Calculated properties

HSE predicts that orthorhombic HfO4Sn (#65) (at a pressure of 7.5 GPa) has a calculated band-gap energy of 4.43 eV.

HSE predicts that ZrWV4 (F-43m) has a calculated band-gap energy of 0.00 eV.

sX-LDA predicts that rock-salt strontium oxide (+2.4% shear, axes [001] and [110]) has a calculated band-gap energy of 4.42 eV. In the lab, unstrained SrO (Fm-3m) shows a band gap of 5.8 eV.

HSE predicts that rhombohedral CdOSc2 (#160) (using the MgSc2O cell parameters) has a calculated band-gap energy of 0.00 eV.

r2SCAN+rVV10 gives monoclinic AgAlMnTe3 (#8) (remark: not the ground state) a calculated band-gap energy of 0.86 eV.

HSE gives MgZnPbSnS4 (P2/m) (-1.2% uniaxial strain along [010]) a calculated band-gap energy of 0.39 eV.

GGA-PBEsol gives MgPt5 (Cmmm) (+1.5% uniaxial strain along [100]) a calculated band-gap energy of 0.00 eV.

HSE gives monoclinic PdSeO3 (palladium selenite) (#11) (-1.6% biaxial strain parallel to (001)) a calculated band-gap energy of 2.69 eV. As measured, PdSeO3 (P21/m) has an optical gap of 2.71 eV (nanostructure, 2 layers, UV-vis absorption).

GGA-PBEsol gives hexagonal niobium diboride (+2.4% shear, axes [11-20] and [0001]) a calculated band-gap energy of 0.00 eV. Experimentally, unstrained NbB2 (P6/mmm) has a band gap of 0 eV (a metal, no gap).

GGA-PBEsol predicts that orthorhombic S2SeZn3 (#44) has a calculated band-gap energy of 1.70 eV.

MS0 gives Ta4NbW (C2/m) (+1.6% biaxial strain in the (010) plane) a calculated band-gap energy of 0.00 eV.

HSE predicts that monoclinic Cd3Se3TeZn (#8) (at a pressure of 3 GPa) has a calculated band-gap energy of 1.46 eV.

HSE06+D3(BJ) predicts that ScAs3S6 (R3m) has a calculated band-gap energy of 1.37 eV.

GGA-PBEsol gives trigonal ordered AlP0.5As0.5 (#156) a calculated band-gap energy of 1.50 eV.

DFT-LDA gives tetragonal AlO2SSb (#99) a calculated band-gap energy of 1.24 eV.

HSE12s predicts that Hf2N (I41/amd) has a calculated band-gap energy of 0.00 eV.

SCAN gives tetragonal KN3 (potassium azide) (#123) a calculated band-gap energy of 4.07 eV.

HSE gives cubic Al2AsO8V (#216) (remark: doubtful: two programs disagree under PBEsol) a calculated band-gap energy of 4.81 eV.

HSE gives trigonal SiC (silicon carbide) (#156) a calculated band-gap energy of 2.63 eV. As measured, SiC (2H, P63mc) has a band gap of 3.3 eV (298 K, indirect, approximate).

HSE predicts that monoclinic Al2La2Se3Te (#6) (using the La2Ga2TeSe3 cell parameters) has a calculated band-gap energy of 0.57 eV.

rVV10 predicts that triclinic BF4H3O (#2) (at a pressure of 4.5 GPa) has a calculated band-gap energy of 7.95 eV.

GGA-PBEsol gives orthorhombic ordered SrSi1.5Ge0.5 (#25) a calculated band-gap energy of 0.00 eV.

optB86b-vdW gives orthorhombic CaO4Ra3 (#65) a calculated band-gap energy of 1.54 eV.

GGA-PBEsol predicts that tetragonal As4Be2SiSn (#82) (-0.8% biaxial strain parallel to (110)) has a calculated band-gap energy of 0.50 eV.

HSE gives tetragonal ordered Ge0.75Si0.25 (#115) (at a pressure of 2 GPa) a calculated band-gap energy of 1.04 eV.

PBEsol+D3 gives trigonal Cl6CsLiTe (#149) a calculated band-gap energy of 2.95 eV.

HSE predicts that MgTe (P42/mnm) (at 2 GPa) has a calculated band-gap energy of 3.46 eV. Experimentally, MgTe (phase not stated) at ambient pressure has a band gap of 3.49 eV.

r2SCAN+SOC gives tetragonal SbScZn2 (#139) a calculated band-gap energy of 0.00 eV.

HSE gives tetragonal Ag4S4Ti (#121) a calculated band-gap energy of 2.30 eV.

r2SCAN0 gives CuAgZnGeS4 (I-4) a calculated band-gap energy of 2.62 eV.

HISS+SOC gives tetragonal CaNPtSi (#129) a calculated band-gap energy of 0.00 eV.

HSE gives Cu3PtNi2 (P3m1) a calculated band-gap energy of 0.00 eV.